First-principles data

Crystal & Symmetry & System & Theory & Remark & Volume [A^3/atom] & observed \\
\hline
Ti2Co3NiAl10 & Amm2 & -1.6% uniaxial strain along [010] & DFT (PBEsol) & - & 13.4 & - \\
tetragonal VIrGe & P-42m, #111 & - & GAM & - & 16.9 & - \\
Cu7Sn3 & C2/m & +1.5% uniaxial strain along [001] & PET-OMat-S (machine-learned potential) & - & 15.3 & - \\
ZnAl2B6 & P6/mmm & P6/mmm order with 42% unlike pairs & TM & - & 8.5 & - \\
orthorhombic V2WSi6 & C222, #21 & +1% uniaxial strain along [001] & MACE-MPA-0 (machine-learned potential) & - & 13.0 & - \\
Au2Sn3Pb & P-4m2 & - & PET-OMat-S (machine-learned potential) & - & 27.0 & - \\
Zr2MnZn & P4/mmm & at 2.5 GPa & DFT (LDA) & - & 15.9 & - \\
orthorhombic Lu2ScNbO7 & Cmcm, #63 & - & MACE-MPA-0 (machine-learned potential) & - & 12.5 & - \\
BeSnGe2As4 & I-42m & - & DFT (PBEsol) & - & 23.0 & - \\
tetragonal LaPd6Sb & P4/mmm, #123 & - & OFR2 & - & 17.0 & - \\
TlSbF6 & R-3 & - & DFT (PBEsol) & - & 16.2 & - \\
tetragonal Sc4AsS4 & I4/m, #87 & - & MACE-MPA-0 (machine-learned potential) & - & 20.1 & - \\
Co6LiZnGa4 & I4/mmm & - & DFT (PBEsol) & - & 11.2 & - \\
cubic HfCrRuAl & F-43m, #216 & +2.4% biaxial strain in the (111) plane & DFT (r2SCAN) & - & 16.0 & - \\
monoclinic LiGaSnSe4 & C2, #5 & - & DFT (PBEsol) & - & 25.9 & - \\
triclinic C26H26S2 & P-1, #2 & at 4 GPa & HSE06+D3(BJ) & doubtful: the cell isn't fully relaxed & 7.5 & C26H26S2 (P-1) at ambient pressure: volume 9.44 Å³/atom (120 K, diffraction) \\